## TaTiCoIn (P4mm), on the lattice of HfTiCoIn
PBEsol results
net magnetic moment μ: 0.25 Bohr magnetons per atom

## Ta3NiO8 (Cm)
MS0 results
net magnetic moment μ: 0.17 Bohr magnetons per atom

## intermetallic Co4PtCu (Pmm2, no. 25)
PBEsol results
net magnetic moment μ: 1.16 Bohr magnetons per atom

## C8H12Cl4N4O2V2 (P-1, no. 2), at a pressure of 1 GPa
HSE06+D3 results
net magnetic moment μ: 0.06 Bohr magnetons per atom

## intermetallic Co2Pt2PdNi (P4mm, no. 99), +1.5% equibiaxial strain in (001), other strain components zero
PBEsol results
net magnetic moment μ: 0.93 Bohr magnetons per atom

## ZrNbMn2 (I41/amd), spins ferromagnetic
PBEsol results
net magnetic moment μ: 0.09 Bohr magnetons per atom

## As2MnO6 (P-31m, no. 162), all spins aligned parallel
WC results
net magnetic moment μ: 0.56 Bohr magnetons per atom

## NpBr4 (neptunium bromide) (I4_1/amd, no. 141), ε_biax = +0.75% in the (100) plane
PBEsol results
net magnetic moment μ: 0.60 Bohr magnetons per atom

## UAsTe (P4/nmm)
r2SCAN+SOC results
net magnetic moment μ: 0.77 Bohr magnetons per atom
measured: UAsTe (I4/mmm): saturation moment per atom 0.43 μB (magnetization)

## Li2InNiF8 (lithium indium nickel fluoride) (Cmmm, no. 65)
PBEsol+SOC results
net magnetic moment μ: 0.08 Bohr magnetons per atom

## Y2NiO4 (yttrium nickel oxide) (Cmce, no. 64)
PBE+U results
net magnetic moment μ: 0.00 Bohr magnetons per atom

## BrCs2F6Fe (I4/mmm, no. 139), alternating spin-up and spin-down (101) planes
LDA+U results
net magnetic moment μ: 0.00 Bohr magnetons per atom

## Rb2VBr5 (I4mm), -2.4% uniaxial strain along [001]
LDA results
net magnetic moment μ: 0.25 Bohr magnetons per atom

## Ni (Pm-3n, no. 223)
MS-PBEl results
net magnetic moment μ: 0.72 Bohr magnetons per atom
measured: Ni (fcc, Fm-3m): saturation moment per atom 0.61 μB (298 K)

## Cu2Sb-type AlGeMn, ε_biax = -2.25% in the (001) plane
PBEsol results
net magnetic moment μ: 0.63 Bohr magnetons per atom
measured: unstrained AlGeMn (Cu2Sb type, P4/nmm): saturation moment per atom 0.567 μB

## intermetallic Mn3FeCo2Ni6 (Pmm2, no. 25), +2% equibiaxial strain in (001), other strain components zero
PBEsol results
net magnetic moment μ: 1.40 Bohr magnetons per atom

## OsMn2Al3 (P4/mmm)
PBEsol+SOC results
net magnetic moment μ: 0.71 Bohr magnetons per atom

## CuIrBr6 (copper iridium bromide) (C2/m, no. 12)
optPBE-vdW results
net magnetic moment μ: 0.06 Bohr magnetons per atom

## ClO4Sb2Sm (P4/mmm, no. 123)
HSE06 results
net magnetic moment μ: 0.62 Bohr magnetons per atom

## MnRu3Ga4 (P4/mmm), on the lattice of MnFe3Ga4
r2SCAN results
net magnetic moment μ: 0.31 Bohr magnetons per atom

## intermetallic Fe2Pd8Ir (C2/m, no. 12)
PBEsol results
net magnetic moment μ: 0.77 Bohr magnetons per atom

## ScCoC (scandium cobalt carbide) (P4_2/mmc, no. 131), alternating spin-up and spin-down (110) planes
r2SCAN+SOC results
remark: doubtful
net magnetic moment μ: 0.00 Bohr magnetons per atom

## Co3FeMnNi2Pt (P2/m, no. 10)
TM results
net magnetic moment μ: 1.54 Bohr magnetons per atom

## intermetallic CrAl (Fd-3m, no. 227), ε_biax = +1.5% in the (110) plane
HISS results
net magnetic moment μ: 0.00 Bohr magnetons per atom